clinoenstatite (MgSiO3) in P21/c, +0.8% biaxial strain in the (010) plane; rigid-ion Morse (force field); elastic strain energy: 0.858 meV/atom; mean biaxial stress (tension positive): 1.582 GPa
Hf1 S2 Se2 Ti1, free-standing 2D crystal; MS2 (remark: doubtful); electron work function: 5.5 eV
CdZnTe2 in P-4m2; PET-MAD-S 1.6 (machine-learned potential) (remark: without LO-TO splitting); highest-frequency Γ mode without LO–TO splitting: 173 cm^-1
O4 Ta1 Y1 in C2/m; MACE-MPA-0 (machine-learned potential); isotropic shear modulus μ (Hill approximation): 40.13 GPa; VRH Young's modulus: 110.1 GPa; vs measured: O4 Ta1 Y1 (P2/c): Young's modulus = 182 GPa (film, nanoindentation)
La1 Nb1 O8 Ta1 Y1 in P2, +1.5% biaxial strain in the (001) plane, other dimensions held; DFT-PBE; electron effective mass m*: 2.50 m0
Mo1 S3 Se1 Ti1 in P3m1, -0.5% uniaxial strain along [11-20]; DFT-PBE; calculated VBM–CBM gap: 0.0 eV
Al1 Bi2 O6 Sc1 in R3, +1% biaxial strain in the (0001) plane; AM05; hole effective mass (harmonic mean over directions): 1.899 m0
Mo1 N1 Ti1 in P3m1; DFT (LDA); near-Fermi-level density of states (DOS, window half-width ≈ 0.2 eV): 0.401 states/eV per atom; Fermi velocity averaged over the Fermi surface: 4.968 10⁵ m/s
Cd1 Mn1 Se2 in Pm; DFT-r2SCAN; calculated VBM–CBM gap: 1.5 eV
Ir1 S6 Sr2 Ti1 in I4/m; PW91; near-Fermi-level density of states (DOS, window half-width ≈ 0.2 eV): 0.437 states/eV per atom
Ga4 N3 P1 in P-43m, on the lattice of Al4PN3; HSEsol; calculated VBM–CBM gap: 0.7 eV
Ge1 Sc4 Te7 in P-3m1, +0.8% biaxial strain in the (0001) plane; vdW-DF-cx; mean atomic volume: 29 A^3/atom
Cd5 S4 Te1 in R3m, -1.5% uniaxial strain along [0001]; SevenNet-0 (machine-learned potential); elastic strain energy: 1.072 meV/atom; uniaxial normal stress (compression negative): -0.812 GPa
F10 Hf1 Pb3 in Pmmm; HSE06@PBE; calculated E_g^dir: 4.730 eV
GeF2 in Pnma, +3% uniaxial strain along [010], other dimensions held; rev-vdW-DF2; elastic strain energy: 1.048 meV/atom; uniaxial normal stress (compression negative): 1.276 GPa
Cd1 Hg1 Se3 Zn1 in P3m1; Stillinger-Weber (force field); bulk modulus: 57 GPa